Calculated properties

According to HSE06, Ni2Sc7Te2 (Imm2, #44) (ε_[100] = -3%, uniaxial) has a V/N of 21.2 Å³/atom.
According to PBEsol, InAl4P4Sb (R3m) (+1% biaxial strain in the (0001) plane) has a V/N of 23.3 Å³/atom.
According to AM05, MgWN2 (P63/mmc) has a V/N of 9.6 Å³/atom.
At the HSE06 level, Cu3AgPd2 (Fddd, #70) shows a V/N of 14.0 Å³/atom.
At the r2SCAN level, epsilon-SnAg3 (Pmmn, #59) (-1% biaxial strain parallel to (100)) shows a V/N of 18.7 Å³/atom. Experimentally, unstrained SnAg3 (Pmmn) has a volume of 18.49 Å³/atom (diffraction).
According to HSE06, Ni3W (Pm-3n, #223) has a V/N of 11.7 Å³/atom.
At the PBEsol level, Mo2V7 (C2/m, #12) (+2.25% biaxial strain parallel to (100)) shows a V/N of 13.8 Å³/atom.
At the r2SCAN level, Ni2PtPdSi4 (P1, #1) shows a V/N of 13.5 Å³/atom.
According to HSE06, AlTaSi (P3_112, #151) has a V/N of 15.4 Å³/atom.
According to OFR2, Cu3In2Sb (P4/mmm) has a V/N of 17.4 Å³/atom.
At the rVV10 level, C10H8N2S2 (P2_1/c, #14) shows a V/N of 10.5 Å³/atom. As measured, C10H8N2S2 (P21/c) has a volume of 10.94 Å³/atom (153 K, diffraction).
According to PET-OMAD-S (machine-learned potential), CoHfGe (Pnma, #62) (ε_[010] = +1%, uniaxial) has a V/N of 14.8 Å³/atom.
At the SCAN level, Co2NbSi (Fm-3m, #225) shows a V/N of 12.6 Å³/atom.
At the r2SCAN level, Co2AuSn (P4/mmm) (+2% biaxial strain in the (100) plane) (remark: doubtful) shows a V/N of 15.4 Å³/atom.
According to PET-MAD-S 1.6 (machine-learned potential), CsRbIn2Br4 (C2) (C2 order with 100% unlike pairs) has a V/N of 40.4 Å³/atom.
According to vdW-DF3-opt2, scandium(III) telluride (Fddd, #70) has a V/N of 29.1 Å³/atom. In the lab, it shows a volume of 29.41 Å³/atom (298 K, diffraction).
At the PBEsol level, Zr3TiTa6Si8 (P1) shows a V/N of 16.0 Å³/atom.
At the HSE06 level, Fe4Pt3 (R3, #146) shows a V/N of 14.3 Å³/atom.
At the r2SCAN level, HgCu2SiS3Se (Cm, #8) shows a V/N of 20.0 Å³/atom.
At the r2SCAN level, AlGa2Fe5 (I4/mmm, #139) (NSP calculation) shows a V/N of 11.3 Å³/atom.
According to r2SCAN, Zn4YBa3 (P4/mmm, #123) has a V/N of 30.4 Å³/atom.
According to MACE-MPA-0 (machine-learned potential), α-Zn3P2 (P42/nmc) has a V/N of 19.0 Å³/atom. Experimentally, it has a volume of 18.59 Å³/atom (diffraction).
At the PBEsol level, Pd2Ta5 (I4/mmm, #139) shows a V/N of 16.8 Å³/atom.
At the r2SCAN level, TaAg2LiSe4 (P222, #16) shows a V/N of 26.2 Å³/atom.
At the MACE-MPA-0 (machine-learned potential) level, IrBa4O6 (R-3c, #167) shows a V/N of 18.1 Å³/atom.
According to SevenNet-0 (machine-learned potential), Si2Ge3C (Cm) (remark: doubtful: it relaxed to a cell whose proportions differ from the given one's by over 8%) has a V/N of 17.2 Å³/atom.
At the HSE06 level, Zr4AsSe5 (C2/m, #12) (-2.4% biaxial strain parallel to (001)) shows a V/N of 22.8 Å³/atom.
According to PBEsol, CrCdTlCl6 (P312, #149) has a V/N of 27.6 Å³/atom.
According to PET-MAD-S 1.6 (machine-learned potential), Ag2LiPt5 (I4/mmm, #139) (-3% biaxial strain parallel to (001)) has a V/N of 14.9 Å³/atom.
According to MACE-MPA-0 (machine-learned potential), Pt3Co3Fe (Cm, #8) has a V/N of 13.4 Å³/atom.
At the PET-OMAD-S+D3(BJ) (machine-learned potential) level, Ag2HgSnSe4 (Pmn21) (+2% uniaxial strain along [010]) shows a V/N of 26.4 Å³/atom. When unstrained Ag2HgSnSe4 (Pmn21) is measured, the volume is 27.13 Å³/atom (diffraction).
At the HSE06 level, Sn4AgAuPd2 (P-3m1, #164) (ε_[0001] = +1%, uniaxial) shows a V/N of 21.5 Å³/atom.